Calculated properties

ordered In$_{0.6}$Al$_{0.4}$As$_{0.6}$Sb$_{0.4}$ in R3m, #160, +1.5% biaxial strain in the (10-10) plane by r2SCAN -> lattice constant a 4.313 Å, lattice constant c 54.01 Å, density 4.902 g/cm³, mean distance to the nearest neighbour 2.618 Å, shortest distance from As to its first shell of neighbours 2.477 Å, longest distance from As to its first shell of neighbours 2.687 Å
GaAl$_{2}$N$_{3}$ in I4/mmm, #139 by r2SCAN -> lattice constant a 2.900 Å, lattice constant c 12.32 Å, density 5.309 g/cm³, mean distance to the nearest neighbour 2.021 Å, shortest distance from Ga to its first shell of neighbours 2.051 Å, longest distance from Ga to its first shell of neighbours 2.088 Å
Ac2SH4 in R-3m by r2SCAN -> lattice constant a 4.199 Å, lattice constant c 22.91 Å, density 6.979 g/cm³, mean distance to the nearest neighbour 2.557 Å
Ba$_{3}$La$_{4}$O$_{9}$ in R32, #155 by r2SCAN -> lattice constant a 6.371 Å, lattice constant c 27.01 Å, density 5.834 g/cm³, mean distance to the nearest neighbour 2.406 Å
Cs2TiF4Cl2 in C2/m, at 2 GPa by PBEsol -> lattice constant a 10.61 Å, lattice constant b 6.754 Å, lattice constant c 6.758 Å, density 4.104 g/cm³, mean distance to the nearest neighbour 2.263 Å, shortest distance from Ti to its first shell of neighbours 1.857 Å
ordered CaAuAs$_{0.5}$P$_{0.5}$ in P3m1, #156 by PBEsol -> lattice constant a 4.314 Å, lattice constant c 7.827 Å, density 7.636 g/cm³, mean distance to the nearest neighbour 2.705 Å, shortest distance from Ca to its first shell of neighbours 3.128 Å, longest distance from Ca to its first shell of neighbours 3.221 Å
Cs2PbCl6 in P-3m1 by HSE06 -> lattice constant a 7.460 Å, lattice constant c 6.386 Å, density 3.700 g/cm³, mean distance to the nearest neighbour 2.801 Å
Ba$_{2}$Rh$_{2}$Zn in R-3m, #166, -0.8% biaxial strain in the (0001) plane by r2SCAN -> lattice constant a 4.476 Å, lattice constant c 28.27 Å, density 5.544 g/cm³, mean distance to the nearest neighbour 2.655 Å, shortest distance from Rh to its first shell of neighbours 2.591 Å, longest distance from Rh to its first shell of neighbours 2.752 Å
MoO3 in P63 by r2SCAN -> lattice constant a 4.936 Å, lattice constant c 4.629 Å, density 4.894 g/cm³, mean distance to the nearest neighbour 1.758 Å; vs expt.: MoO3 (molybdite, Pnma): density 4.71 g/cm³ (299 K, X-ray density)
ordered W$_{0.25}$Mo$_{0.75}$S$_{1.5}$Te$_{0.5}$ in P3m1, #156, +2.4% biaxial strain in the (0001) plane by r2SCAN+rVV10 -> lattice constant a 3.337 Å, lattice constant c 25.60 Å, density 6.185 g/cm³, mean distance to the nearest neighbour 2.483 Å, shortest distance from S to its first shell of neighbours 2.426 Å, longest distance from S to its first shell of neighbours 2.446 Å
MgIn$_{2}$ in R32, #155 by r2SCAN -> lattice constant a 5.696 Å, lattice constant c 15.56 Å, density 5.786 g/cm³, mean distance to the nearest neighbour 3.188 Å
WAlO4 in C2/m, -0.5% biaxial strain in the (010) plane by HSE06 -> lattice constant a 9.051 Å, lattice constant b 5.726 Å, lattice constant c 4.530 Å, density 7.783 g/cm³, mean distance to the nearest neighbour 1.889 Å, shortest distance from W to its first shell of neighbours 1.893 Å; vs expt.: WAlO4 (C2/m): a = 9.069, b = 5.705, c = 4.541 Å (X-ray diffraction, on the paper's own axes); unstrained WAlO4 (C2/m): density 7.69 g/cm³ (single crystal)
GaSb by r2SCAN -> lattice constant a 6.134 Å, density 5.511 g/cm³, mean distance to the nearest neighbour 2.656 Å, shortest distance from Ga to another atom 2.656 Å; vs expt.: a = 6.1 Å (cubic), density 5.66 g/cm³ (sphalerite)
Ca2In2S5 in P-3m1, +0.8% biaxial strain in the (0001) plane by HSE06+D3 -> lattice constant a 4.048 Å, lattice constant c 16.16 Å, density 3.404 g/cm³, mean distance to the nearest neighbour 2.549 Å, shortest distance from In to its first shell of neighbours 2.362 Å, longest distance from In to its first shell of neighbours 2.547 Å
SiC in P3m1, #156, +1.5% uniaxial strain along [11-20] by HSE06 -> lattice constant a 3.078 Å, lattice constant c 12.55 Å, density 3.204 g/cm³, mean distance to the nearest neighbour 1.883 Å, shortest distance from C to its first shell of neighbours 1.882 Å, longest distance from C to its first shell of neighbours 1.895 Å; vs expt.: unstrained SiC (phase not stated): density 3.211 g/cm³ (black abrasive grain, 98.7% SiC)
Hf$_{2}$N$_{2}$S in I4/mmm, #139 by r2SCAN -> lattice constant a 3.976 Å, lattice constant c 12.64 Å, density 6.928 g/cm³, mean distance to the nearest neighbour 2.184 Å, mean distance from S to its 2 nearest neighbours 2.385 Å